DFT results

SbO2 [Pna21] by r2SCAN+D4 → calculated Eg 2.7 eV; vs observed: band gap = 3.26 eV (powder, UV-vis absorption at room temperature)
LiH [Fm-3m] by r2SCAN → calculated Eg 3.6 eV
tetragonal Cu2ZnGeSe4 [#82] by vdW-DF3-opt2 → calculated Eg 0.0 eV; vs observed: band gap = 1.38 eV (powder, diffuse reflectance)
CdI2-type VCl2 by revTPSS (remark: it relaxed far from the starting structure) → calculated Eg 2.0 eV
calcite-type MnCO3 by B3LYP → calculated Eg 5.5 eV
orthorhombic MgTe2O5 [#60] by HSE06 → calculated Eg 3.4 eV
BaGa4Se7 [Pc], on the r2SCAN+rVV10 structure by HSE06 → calculated Eg 2.6 eV; vs observed: band gap = 2.91 eV (80 K)
Cs2W3O9(TeO3) [P63] by r2SCANh → calculated Eg 4.0 eV
monoclinic Ca5(BO3)3F [#8], at the r²SCAN equilibrium geometry by an optimally tuned hybrid → calculated Eg 7.8 eV
monoclinic Li2SO4·H2O [#4], at the r²SCAN equilibrium geometry by mBJ → calculated Eg 9.3 eV
AsI3 [R-3], on the r2SCAN+rVV10 structure by r2SCAN with spin-orbit coupling → calculated Eg 2.0 eV; vs observed: band gap = 2.54 eV (single crystal, linear extrapolation to 0 K)
orthorhombic CdSb [#61], geometry: r2SCAN-rVV10 by mBJ → calculated Eg 0.5 eV; vs observed: band gap = 0.45 eV (300 K, quoted from Ermanis and Miller)
monoclinic Sr2YTaO6 [#14] by PBE → calculated Eg 3.9 eV; vs observed: band gap = 4.7 eV (powder, diffuse reflectance)
mixed-valence perovskite CsAuBr3 by r2SCAN+D3 → calculated Eg 0.5 eV; vs observed: band gap = 1.6 eV (optical measurement)
monoclinic In4(P2S6)3 [#14], geometry: r2SCAN-rVV10 by G0W0@HSE06 → calculated Eg 3.1 eV
monoclinic Ti3O5(OH)2 [#12], geometry: r2SCAN-rVV10 by DD-RSH-CAM → calculated Eg 6.4 eV; vs observed: Ti3O5(OH)2 (layered trititanate, C2/m): band gap = 3.65 eV (nanostructure, UV-vis diffuse reflectance)